First-principles data

- AuGa2 (P-3m1): PBEsol calculated band gap E_g 0.0 eV [lab value: AuGa2 (CaF2 type, Fm-3m): band gap 0 eV (a metal, no gap)]
- Ta2Nb2CN3 (P3m1), +1.5% biaxial strain parallel to (0001): SCAN calculated band gap E_g 0.0 eV
- W2MoSe6, ultrathin sheet: HSE06@PBE calculated band gap E_g 2.2 eV
- GaAl2Sb3 (P3m1): PBE+D3(BJ) calculated band gap E_g 0.6 eV
- Ga5AlP4As2 (P3m1): HSE06@PBE calculated band gap E_g 1.1 eV
- SnPt2S2Te3Se, ultrathin sheet, -2.4% uniaxial strain along the shortest lattice vector: r²SCAN+rVV10 calculated band gap E_g 1.2 eV
- ordered Hf0.75Ti0.25O2 (Pmm2): PBEsol calculated band gap E_g 2.7 eV
- BeCl2 (Fm-3m): r²SCAN+D3(BJ) calculated band gap E_g 2.5 eV
- ordered PbSe0.75Te0.25 (R-3m): PBEsol calculated band gap E_g 0.3 eV
- Na2ZnBr4 (Pnma): HSE06@PBE calculated band gap E_g 5.0 eV
- Cu2FeSnS4 (Fmm2), +1.5% axial strain in the [100] direction: PBE0 calculated band gap E_g 1.9 eV [lab value: unstrained Cu2FeSnS4 (I-42m): band gap 1.3 eV]
- NiCuSe2S2 (P2/m), +1.5% axial strain in the [001] direction: r2SCAN calculated band gap E_g 0.0 eV
- Ti3Co3Si2Ge (P-6), -1% biaxial strain parallel to (0001): PBEsol calculated band gap E_g 0.0 eV
- MgHfTiO5 (Amm2): vdW-DF calculated band gap E_g 3.1 eV
- ZrMoN2 (R-3m), [0001], [11-20] shear strain component = +4.5%: PBE calculated band gap E_g 0.0 eV
- AlB3N4 (C2/m): PBE0@PBE calculated band gap E_g 4.8 eV
- Li4OS (P-43m): PBE0@PBE calculated band gap E_g 4.5 eV
- zinc-blende GaAs (F-43m), -1.5% biaxial strain in the (001) plane: HSE06@PBE calculated band gap E_g 1.3 eV [lab value: unstrained GaAs (zincblende, F-43m): band gap 1.4 eV]
- ordered MgS0.5Se0.5 (R3m): PBE calculated band gap E_g 2.6 eV
- Ge2Si (I-4m2), (110) plane strained biaxially by +2%, remaining dimensions unchanged: LDA calculated band gap E_g 0.3 eV
- LiH (Fm-3m), +1% uniaxial strain along [111]: HSE06@PBE calculated band gap E_g 4.0 eV
- TiSiC2 (P63mc), in the unit cell of HfSiC2: GW (G0W0 from PBEsol) calculated band gap E_g 1.7 eV
- Mg2Si (Fm-3m): PBE calculated band gap E_g 0.2 eV [lab value: band gap 0.77 eV (antifluorite, 0 K)]
- ThSbTe (P4/nmm): PBEsol calculated band gap E_g 0.0 eV
- GeSi2O6 (C222): HSE06@PBE calculated band gap E_g 6.4 eV
- Sc3GaAs4 (P3m1), in the unit cell of In3GaAs4: PBEsol calculated band gap E_g 0.8 eV
- PtAs2O6 (P-31m): HSE06 calculated band gap E_g 0.0 eV
- Li7NbO6 (R3), +2% biaxial strain parallel to (0001): PBE calculated band gap E_g 3.7 eV
- TaMoN2 (P-6), +2% uniaxial strain along [11-20]: PBE calculated band gap E_g 0.0 eV
- PbSnO2 (P4mm): GW (G0W0 from PBE) calculated band gap E_g 1.0 eV
- WMoS2Se2 (P3m1), under 2 GPa pressure: GFN1-xTB (tight binding) calculated band gap E_g 1.0 eV [lab value: WMoS2Se2 (alloy, P63/mmc): optical gap 1.74 eV (nanostructure, UV-Vis absorbance)]
- LaLuO2S (P3m1): GW (G0W0 from PBE) (remark: doubtful) calculated band gap E_g 3.8 eV